GLLB-SC run on HfS4Sn (Imma) finished: electron band mass = 0.32 m₀
PET-MAD-S 1.6 (machine-learned potential) run on alpha-quartz silica (P3_221), (0001)-oriented surface, 7.4 Å film finished: surface energy per unit area = 2.53 J m⁻² [experiment: SiO2 (quartz, P3121): mean surface energy = 0.78 J/m² (powder)]
PBE run on tantalum diselenide, two-dimensional (2D) nanosheet finished: work function φ = 4.71 eV
r2SCAN run on Mg2GeO4 (Fd-3m), neutral O vacancy, 28-atom cell finished: largest displacement of a host atom = 0.162 angstrom
PBEsol run on CInZr2 MAX phase, tin-on-indium substitution (SnIn), 1 in 8 finished: DOS within ~0.4 eV of EF = 0.314 states/eV per atom
rev-vdW-DF2 run on monoclinic tantalum ditelluride (C2/m), two-dimensional (2D) nanosheet, 1 layer finished: theoretical electronic band gap = 0.00 eV [experiment: bulk TaTe2 (C2/m): band gap = 0 eV (metallic, no gap)]
PBEsol run on Ge5Si (P3m1), arsenic-on-silicon substitution (AsSi) (site 2 of 2), 1 in 6 finished: theoretical highest occupied to lowest unoccupied eigenvalue gap = 0.000 eV
PBE run on Ca2PdCd, (010) film, about 8 Å thick (on the ordered crystal's own axes), with Ba for the outermost Ca (remark: doubtful) finished: DOS within ~0.2 eV of EF = 0.733 states/eV per atom
PBE run on CoCu2 (Fm-3m), (110)-oriented surface, 7.8 Å film finished: magnetization M = 0.62 μB per atom
PBEsol run on ordered Mg0.5Cd0.5, (110)-oriented slab, about 8 Å thick, with Pb for the outermost Cd finished: work function φ = 3.92 eV
PBE run on wurtzite copper(I) chloride (P6_3mc), (11-20)-oriented surface, 5.7 Å film finished: VBM depth below vacuum = 5.54 eV
PBE run on CIn2S (R3m) (remark: doubtful: it includes the strain energy of another functional's geometry) finished: ΔHf = 0.24 eV per atom